DFT results

Q: What does HSE give for BaYbCu2Se2F2 [P4mm] (with the lattice vectors of BaEuCu2Se2F2) (remark: doubtful: the pseudopotential, basis or grid may have caused an error)?
A: The strong-absorption onset (α = 10 μm⁻¹) is 3.503 eV.

Task: estimate the HLE16 result for CuNbO3 [P21/c] (-1% biaxial strain in the (001) plane).
Answer: strong-absorption onset (α = 10 μm⁻¹) 1.537 eV, reflectance R at λ = 589 nm 32.23 %, refractive index n (λ = 589 nm) 3.019, imaginary part of the refractive index at 589 nm 1.291, refractive index n (λ = 193 nm) 1.342 and imaginary part of the refractive index at 193 nm 1.258

Task: estimate the GGA-PBEsol result for Mg4SSe2Te [Aem2].
Answer: strong-absorption onset (α = 10 μm⁻¹) 3.710 eV, reflectance R at λ = 589 nm 18.41 %, refractive index n (λ = 589 nm) 2.503, imaginary part of the refractive index at 589 nm 0.026, refractive index n (λ = 193 nm) 2.040 and imaginary part of the refractive index at 193 nm 1.863

Q: What does HSE give for CdGa2Te4 [P-42m] (with the lattice vectors of MgGa2Te4)?
A: The strong-absorption onset (α = 10 μm⁻¹) is 2.418 eV, the reflectance R at λ = 589 nm is 29.49 %, the refractive index n (λ = 589 nm) is 3.349, the imaginary part of the refractive index at 589 nm is 0.291, the refractive index n (λ = 193 nm) is 1.766 and the imaginary part of the refractive index at 193 nm is 2.413.
In the lab, unstrained CdGa2Te4 (I-4) shows a refractive index of 3 (spectroscopic ellipsometry).

Task: estimate the r²SCAN result for Ca2SnSe4 [Cmmm].
Answer: strong-absorption onset (α = 10 μm⁻¹) 2.331 eV, reflectance R at λ = 589 nm 22.59 %, refractive index n (λ = 589 nm) 2.769, imaginary part of the refractive index at 589 nm 0.319, refractive index n (λ = 193 nm) 2.124 and imaginary part of the refractive index at 193 nm 2.138

Q: What does GW (G₀W₀@HSE06) give for Ba2ZrGeO6 [P4/mmm]?
A: The strong-absorption onset (α = 10 μm⁻¹) is 6.564 eV, the reflectance R at λ = 589 nm is 10.97 %, the refractive index n (λ = 589 nm) is 1.991, the imaginary part of the refractive index at 589 nm is 0.000, the refractive index n (λ = 193 nm) is 2.536 and the imaginary part of the refractive index at 193 nm is 0.100.

Q: What does mBJ give for SrP3 [C2/m] (external pressure of 3 GPa)?
A: The strong-absorption onset (α = 10 μm⁻¹) is 2.123 eV, the reflectance R at λ = 589 nm is 32.04 %, the refractive index n (λ = 589 nm) is 3.545, the imaginary part of the refractive index at 589 nm is 0.459, the refractive index n (λ = 193 nm) is 2.098 and the imaginary part of the refractive index at 193 nm is 2.248.

Task: estimate the evGW@r2SCAN result for AgGaSO [P1] (ordered P1 structure with 55% unlike-atom pairs) (remark: doubtful: a label or description may not fit the structure that was computed).
Answer: strong-absorption onset (α = 10 μm⁻¹) 3.942 eV, reflectance R at λ = 589 nm 16.00 %, refractive index n (λ = 589 nm) 2.333, imaginary part of the refractive index at 589 nm 0.000, refractive index n (λ = 193 nm) 2.482 and imaginary part of the refractive index at 193 nm 1.049

Q: What does B3LYP give for ilmenite-type MgSiO3 (+3% biaxial strain parallel to (11-20))?
A: The strong-absorption onset (α = 10 μm⁻¹) is 8.644 eV, the reflectance R at λ = 589 nm is 6.154 %, the refractive index n (λ = 589 nm) is 1.660, the imaginary part of the refractive index at 589 nm is 0.000, the refractive index n (λ = 193 nm) is 1.783 and the imaginary part of the refractive index at 193 nm is 0.000.
In the lab, unstrained MgSiO3 (clinoenstatite) shows a refractive index of 1.66 (at 589 nm, single value).

Q: What does HSE give for ordered Cd0.5Zn0.5Te [P-4m2]?
A: The strong-absorption onset (α = 10 μm⁻¹) is 3.026 eV, the reflectance R at λ = 589 nm is 24.66 %, the refractive index n (λ = 589 nm) is 2.967, the imaginary part of the refractive index at 589 nm is 0.120, the refractive index n (λ = 193 nm) is 1.953 and the imaginary part of the refractive index at 193 nm is 1.861.

Q: What does r²SCAN give for HfZrTiS3Se3 [Cm]?
A: The strong-absorption onset (α = 10 μm⁻¹) is 1.385 eV, the reflectance R at λ = 589 nm is 44.40 %, the refractive index n (λ = 589 nm) is 3.551, the imaginary part of the refractive index at 589 nm is 2.199, the refractive index n (λ = 193 nm) is 1.822 and the imaginary part of the refractive index at 193 nm is 1.781.

Task: estimate the DSH result for Cs3SF [Pm-3m] (with the lattice vectors of Rb3SF) (remark: doubtful: the result may have an error that comes from the set-up or the analysis).
Answer: strong-absorption onset (α = 10 μm⁻¹) 4.809 eV, reflectance R at λ = 589 nm 9.584 %, refractive index n (λ = 589 nm) 1.897, refractive index n (λ = 193 nm) 2.134 and imaginary part of the refractive index at 193 nm 1.101

Task: estimate the HSE result for AuBiO2 [P6_3/mmc].
Answer: strong-absorption onset (α = 10 μm⁻¹) 3.235 eV, reflectance R at λ = 589 nm 17.48 %, refractive index n (λ = 589 nm) 2.437 and imaginary part of the refractive index at 589 nm 0.000

Q: What does HSE give for ordered Mg0.5Hg0.5GeP2 [I-4] (-1.2% uniaxial deformation along [001])?
A: The strong-absorption onset (α = 10 μm⁻¹) is 2.687 eV, the reflectance R at λ = 589 nm is 31.33 %, the refractive index n (λ = 589 nm) is 3.538, the imaginary part of the refractive index at 589 nm is 0.120, the refractive index n (λ = 193 nm) is 2.027 and the imaginary part of the refractive index at 193 nm is 2.531.

Task: estimate the r²SCAN result for Al4GeO4 [Cmc21].
Answer: strong-absorption onset (α = 10 μm⁻¹) 4.105 eV, reflectance R at λ = 589 nm 12.81 %, refractive index n (λ = 589 nm) 2.115, imaginary part of the refractive index at 589 nm 0.000, refractive index n (λ = 193 nm) 1.756 and imaginary part of the refractive index at 193 nm 1.182

Q: What does HSE give for β-BaHfP2O8?
A: The strong-absorption onset (α = 10 μm⁻¹) is 7.067 eV, the reflectance R at λ = 589 nm is 6.125 %, the refractive index n (λ = 589 nm) is 1.658, the imaginary part of the refractive index at 589 nm is 0.000, the refractive index n (λ = 193 nm) is 1.950 and the imaginary part of the refractive index at 193 nm is 0.028.